compound  symmetry  system  experiment  theory  remark  result
Br1 K3 O1  #127  (101) surface, t_film = 10.6 Å  -  SCAN+rVV10  doubtful: it includes the strain energy of another functional's geometry  surface energy 0.41 J/m²
O3 S1 Zn4  #121  (100) surface, t_film = 9.6 Å  -  r2SCAN meta-GGA  -  mean distance to the nearest neighbour 1.932 Å; distance between the film's outermost nuclei 7.962 Å; shortest distance between two atoms 1.769 Å
orthorhombic BTO  -  Se substituting for Ti (Se_Ti), 1/6 substitution  -  MS1  doubtful: it includes the strain energy of another functional's geometry  substitution energy 7.89 eV
Bi2 Ca2 Cs1 Rb1  #99  neutral Bi vacancy (V_Bi) (site 1 of 2), supercell of 24 atoms  -  HSE06 hybrid DFT  -  calculated widest gap near the Fermi level 0.657 eV; calculated gap between filled and empty levels 0.000 eV; net spin moment of the cell 1 μB; largest spin moment on one atom 0.042 μB
Au4 Hf1 Sc1  #12  (010) surface, t_film = 5.3 Å  -  r2SCAN meta-GGA  -  density of states within about 0.2 eV of the Fermi level 0.712 states/eV per atom
VHf2NbC4  C2/m  (010) surface, 6.3 Å film  -  r2SCAN meta-GGA  -  density of states within about 0.2 eV of the Fermi level 0.330 states/eV per atom
Cu1 Nb1 O3  #2  (010) surface, t_film = 4.5 Å  bulk Cu1 Nb1 O3 (C2/m): smallest direct gap 2.09 eV (powder, diffuse reflectance)  HSE06 hybrid DFT  -  calculated smallest direct gap 2.358 eV
Mg4ZnSe5  I-4m2  (100) surface, 8.3 Å film  -  mBEEF  -  electron affinity 3.38 eV
Se2 Ti3  #139  free-standing 2D crystal, 2-layer  -  DFT-LDA  -  cleavage energy 0.32 J/m²
Cr7 V1  #65  -  -  MACE-MPA-0 (machine-learned potential)  -  volume 12.0 Å³ per atom
Co2Pt2Cu3  C2/m  (001) surface, 11.9 Å film  -  DFT (PBEsol)  -  work function 4.55 eV
Au1 Mg2 Sn1  #123  (110) surface, t_film = 13.8 Å  -  HSE06 hybrid DFT  -  density of states within about 0.2 eV of the Fermi level 0.293 states/eV per atom
Ga1 Pt1 Rh2 Sc4  #166  Sn substituting for Ga (Sn_Ga), 1/4 substitution  -  SG4  -  density of states within about 0.4 eV of the Fermi level 0.570 states/eV per atom
Ti3MoSi4  Pmmm  W substituting for Mo, 1 in 4  -  HSE06 hybrid DFT  -  substitution energy 0.49 eV
Ca1 In4 Mn1 Se8  #160  Si substituting for In (Si_In) (6-fold site), 1/8 substitution  -  DFT (PBEsol)  -  lattice constant a 8.029 Å; lattice constant c 19.50 Å; mean distance from the doped site to its 6 nearest neighbours 2.564 Å; change in volume per atom -1.863 %
half-Heusler NiMnSb  -  -  volume 17.35 Å³/atom (diffraction)  DFT (PBEsol)  -  volume 16.4 Å³ per atom
Ca2 In1 Rh4 Sb3  #21  -  -  r²SCAN+SOC  -  density of states within about 0.4 eV of the Fermi level 0.556 states/eV per atom
Co3 Fe2 Pd2  #12  -  -  r2SCAN meta-GGA  -  density of states within about 0.4 eV of the Fermi level 0.796 states/eV per atom; spin polarisation near the Fermi level -69.52 %; largest spin moment on one atom 2.962 μB
Ba1 La3  #123  -  -  PET-OMAD-S (machine-learned potential)  doubtful: it relaxed to a cell whose proportions differ from the given one's by over 8%  bulk modulus 16 GPa
MgSc2MnO6  R-3  Cu substituting for Mg, 1 in 4  -  r²SCAN+rVV10  doubtful  net spin moment of the cell 11 μB; largest spin moment on one atom 2.650 μB
Ga1 Ir1 V6  #200  Li substituting for Ga (Li_Ga), 1/4 substitution  -  rVV10  -  density of states within about 0.4 eV of the Fermi level 0.984 states/eV per atom
Ti7Co6  R-3m  neutral O interstitial, 52-atom cell  -  BEEF-vdW  -  density of states within about 0.4 eV of the Fermi level 1.110 states/eV per atom
Y4SiSb2  I-42d  Hf substituting for Y, 1 in 16  -  r2SCAN meta-GGA  -  substitution energy 1.39 eV
Mo1 S2 Se2 W1  #25  F substituting for S (F_S) (next to 1 Mo and 2 W), 1/8 substitution  -  MS-PBEl  -  net spin moment of the cell 1.001 μB; largest spin moment on one atom 0.740 μB
Hf5ZrFe2  Cm  -  -  DFT (PBEsol)  -  density of states within about 0.4 eV of the Fermi level 1.176 states/eV per atom; energy of mixing from Zr3Fe and Hf3Fe in the Cmcm structure 1.340 meV/atom
ordered SiS0.5Se1.5  #8  Sb substituting for Se (Sb_Se) (site 3 of 3), 1/18 substitution  -  r²SCAN+rVV10  -  net spin moment of the cell 1 μB; largest spin moment on one atom 0.333 μB
Ag2 Au2 La1  #139  (100) surface, t_film = 4.0 Å  -  HISS  -  density of states within about 0.2 eV of the Fermi level 0.676 states/eV per atom
Al1 Cu1 Ga1 Ti6  #174  -  -  r2SCAN meta-GGA  -  density 5.096 g/cm³; mean distance to the nearest neighbour 2.628 Å; lattice constant a 7.350 Å; lattice constant c 3.116 Å; mean distance from Ga to its 9 nearest neighbours 2.726 Å; mean distance from Al to its 9 nearest neighbours 2.752 Å
As1 N2 U2  #164  Si substituting for As (Si_As), 16.7% Si-doped  -  r2SCAN meta-GGA  -  density of states within about 0.4 eV of the Fermi level 0.800 states/eV per atom; spin polarisation near the Fermi level 91.18 %; net spin moment of the cell 17 μB; largest spin moment on one atom 1.549 μB
ordered GaSe0.5S0.5  #8  neutral Ga antisite on the Se site (Ga_Se) (site 2 of 3), relative to the pure elements, supercell of 36 atoms  -  HSE06+D3(BJ)  doubtful: it includes the strain energy of another functional's geometry  formation energy 3.61 eV
Sr2CrTaO6  I4/m  neutral O vacancy (4-fold site), 30-atom cell  -  r2SCAN meta-GGA  not the ground state  calculated widest gap near the Fermi level 0.460 eV; calculated gap between filled and empty levels 0.460 eV
Ga4As3Sb  Pmm2  Ge substituting for As (site 1 of 2), 1 in 12  GaAs0.75Sb0.25 (alloy, F-43m): band gap 1.08 eV (film, 300 K, photoemission)  HSE06 hybrid DFT  -  calculated widest gap near the Fermi level 0.766 eV; calculated gap between filled and empty levels 0.000 eV